Computed values

Task: estimate the DFT-LDA result for Mo3VS4Se4 [No. 156].
Answer: net spin moment 0.0 Bohr magnetons per atom

Q: What does DFT (PBEsol) give for VCo2Si [Fm-3m]?
A: The net spin moment is 0.7 Bohr magnetons per atom.

Q: What does revTPSS give for AlSiGeNbO8 [No. 119] (on the lattice of ScSiGeNbO8)?
A: The theoretical direct gap Eg,dir is 3.452 eV.

Q: What does DFT (r2SCAN) give for a sheet of HfW2S3Se3 (remark: doubtful)?
A: The EA is 5.4 eV.

Task: estimate the DFT (PBE) result for Cr5FeSe3Te3 [No. 156] (-1.5% biaxial strain in the (0001) plane).
Answer: density of states N(E) averaged over approximately EF ± 0.4 eV 0.709 states/eV per atom, spin polarisation of the electronic states near the Fermi level 22.24 % and largest on-site spin moment 2.977 μ_B

Q: What does DFT (PBEsol) give for Ga2AlAs2Sb [Cm] (remark: doubtful: it includes the strain energy of another functional's geometry)?
A: The ΔEf is -0.3 eV/atom.

Task: estimate the DFT (PBE) result for RuV3O8 [No. 65] (-0.5% uniaxial strain along [001]) (remark: doubtful).
Answer: net spin moment 0.1 Bohr magnetons per atom

Task: estimate the revPBE result for a sheet of Nb2MoReSeS7.
Answer: density of states N(E) averaged over approximately EF ± 0.2 eV 0.323 states/eV per atom

Task: estimate the PET-MAD-S 1.6 (machine-learned potential) result for Na2HCl [No. 166] (+1% biaxial strain in the (0001) plane).
Answer: ΔE vs. the undeformed cell 0.604 meV/atom and average in-plane stress (tensile positive) 0.511 GPa

Q: What does SevenNet-l3i5 (machine-learned potential) give for HfSn3S8 [No. 47] (remark: without LO-TO splitting)?
A: The highest phonon wavenumber at q = 0 (without LO–TO splitting) is 400 cm-1.

Task: estimate the DFT (PBE) result for HZO [No. 115] (+1.2% biaxial strain in the (001) plane).
Answer: lattice parameter a 3.655 Å, c-axis lattice parameter 5.237 Å, density 7.920 g cm⁻³, nearest-neighbor distance averaged over all atoms 2.087 Å, minimum first-shell coordination distance d_min of Zr 2.090 Å and distance from Zr to its farthest first-shell neighbor 2.090 Å

Task: estimate the MACE-MPA-0 (machine-learned potential) result for Sr2ZrTiO6 [I4/m] (remark: without LO-TO splitting).
Answer: highest phonon wavenumber at q = 0 (without LO–TO splitting) 781 cm-1

Q: What does GFN1-xTB (tight binding) give for CuPt-ordered Ga2PAs (+1% biaxial strain in the (0001) plane) (remark: without LO-TO splitting)?
A: The highest phonon wavenumber at q = 0 (without LO–TO splitting) is 302 cm-1.

Q: What does DFT (PBEsol) give for CoCu2 [No. 139] (+1% biaxial strain in the (110) plane)?
A: The lattice parameter a is 2.453 Å, the c-axis lattice parameter is 11.14 Å, the density is 9.219 g cm⁻³, the nearest-neighbor distance averaged over all atoms is 2.453 Å, the minimum first-shell coordination distance d_min of Co is 2.453 Å and the distance from Co to its farthest first-shell neighbor is 2.545 Å.

In the lab, Sn (Fd-3m) shows a bulk modulus of 42.5 GPa (semiconducting form).
Q: What does DFT (PBEsol) give for alpha-tin [No. 227]?
A: The bulk modulus is 42 GPa.

Task: estimate the DFT (PBEsol) result for Mo6PtAl [Pm-3] (-1.5% uniaxial strain along [110]).
Answer: volume per atom 15 Å^3/atom

Q: What does CHGNet 0.3.0 (machine-learned potential) give for In2AlAs2Sb [Imm2] (remark: without LO-TO splitting)?
A: The highest phonon wavenumber at q = 0 (without LO–TO splitting) is 264 cm-1.

Experiment gives unstrained AsF5 (P63/mmc) a volume of 15.42 Å³/atom (diffraction).
Task: estimate the DFT-LDA result for arsenic pentafluoride [No. 87] (-0.5% biaxial strain in the (001) plane).
Answer: volume per atom 11 Å^3/atom

Q: What does DFT (PBE) give for ScGaN2 [P3m1] (-1% biaxial strain in the (11-20) plane)?
A: The volume per atom is 13 Å^3/atom.

Experiment gives ErH2 (Fm-3m) a density of 8.36 g/cm³ (fluorite) and a = 5.123 Å.
Q: What does DFT (PBEsol) give for beta-ErH2 [Fm-3m]?
A: The density is 8.245 g cm⁻³, the nearest-neighbor distance averaged over all atoms is 2.229 Å, the lattice parameter a is 5.147 Å and the mean Er-site bond distance (CN = 8) is 2.229 Å.

Task: estimate the HSE06@PBE result for In2Al2PAs3 [Cm].
Answer: theoretical direct gap Eg,dir 1.588 eV

Task: estimate the DFT (PBEsol) result for Ni2GeSi [No. 26] (-1.5% biaxial strain in the (001) plane).
Answer: N(EF) 0.278 states/eV per atom, ΔE vs. the undeformed cell 3.571 meV/atom and average in-plane stress (tensile positive) -2.865 GPa

Q: What does DFT (PBEsol) give for a sheet of InGaS2 (+3% uniaxial strain in its plane, at right angles to a shortest lattice vector)?
A: The ΔE vs. the undeformed cell is 4.911 meV/atom and the σ2D (uniaxial, tensile positive) is 1.826 N/m.

Task: estimate the HSEsol result for Mo2S3Se [No. 156].
Answer: theoretical direct gap Eg,dir 1.899 eV